First-principles data

Ga₄Al₃As₃Sb₄ (R3m, no. 160); r²SCAN; theoretical VBM–CBM gap 0.00 eV
Cd2Zr3O8 (C2/m), +1% biaxial strain in the (010) plane; HSE; theoretical VBM–CBM gap 4.72 eV
YPd₂Al₃ (P6/mmm, no. 191); optB88-vdW+SOC; theoretical VBM–CBM gap 0.00 eV
ordered Hg₀.₂₅Zn₀.₇₅S₀.₂₅Se₀.₇₅ (Cm, no. 8), +2.4% equibiaxial strain in (001), other strain components zero; r²SCAN; theoretical VBM–CBM gap 0.91 eV
Rb₂CuAuCl₂Br₄ (I4/mmm, no. 139), at 1.5 gigapascals; evGW0@PBEsol (remark: doubtful); theoretical VBM–CBM gap 0.84 eV
ordered Zr₀.₅Ti₀.₅NiGe₂ (P4mm, no. 99); DFT-LDA; theoretical VBM–CBM gap 0.00 eV
CH₂ClI (Pna2₁, no. 33), at 4 gigapascals; PBEsol+D3(BJ); theoretical VBM–CBM gap 2.93 eV
FeCo₁₀Ni (Pmm2, no. 25), at 15 gigapascals; r²SCAN; theoretical VBM–CBM gap 0.00 eV
Ba2NiPtO6 (P3m1); HSE; theoretical VBM–CBM gap 2.41 eV
SrSnS₃ (Pm-3m, no. 221); vdW-DF2; theoretical VBM–CBM gap 0.00 eV
ordered CdS₀.₂₅Te₀.₇₅ (R3m, no. 160); HSEsol; theoretical VBM–CBM gap 0.96 eV
ordered TiFeRhIn₀.₅Al₀.₅ (P-4m2, no. 115); r²SCAN (remark: doubtful: so small a gap may close between the k-points); theoretical VBM–CBM gap 0.09 eV
Ir3Al (I4/mcm), at 5 GPa; GGA-PBEsol; theoretical VBM–CBM gap 0.00 eV
Mn₂Ga₂S₅ (P-3m1, no. 164), FM state; r²SCAN+rVV10; theoretical VBM–CBM gap 0.25 eV; vs experiment: Mn2Ga2S5 (P-3m1): band gap 1.58 eV (powder, diffuse reflectance)
Co₃Ni₂ (P4/mmm, no. 123); HSE; theoretical VBM–CBM gap 0.00 eV
YAuOTe (Cmme, no. 67); r²SCANh; theoretical VBM–CBM gap 0.91 eV
SrNiGa6 (P4/mmm), on the lattice of CaNiGa6; HSE; theoretical VBM–CBM gap 0.00 eV
TaNb₂MoC₄ (P1, no. 1), Cm atomic arrangement; HSE; theoretical VBM–CBM gap 0.00 eV
In₄SnC₂Te (P-6m2, no. 187); TM; theoretical VBM–CBM gap 0.00 eV
ordered Mg₀.₂₅Cd₀.₇₅S₀.₇₅Se₀.₂₅ (Fmmm, no. 69); HSE; theoretical VBM–CBM gap 1.01 eV
RbLiSe (P4/nmm), +2.4% uniaxial strain along [100], other dimensions held; GGA-PBEsol; theoretical VBM–CBM gap 2.29 eV
CO2 (Cc); HSE; theoretical VBM–CBM gap 9.50 eV
In₅Ga₂N₇ (R3m, no. 160); HSE; theoretical VBM–CBM gap 0.89 eV
Pb4Mg2Se5Te (P-3m1), +1.2% biaxial strain in the (11-20) plane; r²SCAN; theoretical VBM–CBM gap 0.63 eV
ordered MgS₀.₂₅Se₀.₅Te₀.₂₅ (Aem2, no. 39); DD-r²SCANH; theoretical VBM–CBM gap 3.44 eV
LiZnGe (P6₃/mmc, no. 194); optB88-vdW; theoretical VBM–CBM gap 0.00 eV
SnPt₃S₈ (P-3m1, no. 164), in the SnPt₃Se₈ lattice; r²SCAN+D3(BJ); theoretical VBM–CBM gap 0.61 eV
PtPdTe₃Se (P3m1, no. 156); HSE; theoretical VBM–CBM gap 0.00 eV
ordered Al₀.₅Ga₀.₅In₃N₃Sb (Cm, no. 8); GGA-PBEsol; theoretical VBM–CBM gap 0.00 eV
C₅H₄N₂O₂ (P2₁/m, no. 11), -1% axial strain in the [010] direction; DD-RSH-CAM; theoretical VBM–CBM gap 6.56 eV
BaScP₂O₈ (P-3m1, no. 164); HSE; theoretical VBM–CBM gap 0.00 eV
ordered TiTa₀.₅Nb₀.₅Co₆ (P4/mmm, no. 123), +1.6% axial strain in the [100] direction; HSE12; theoretical VBM–CBM gap 0.00 eV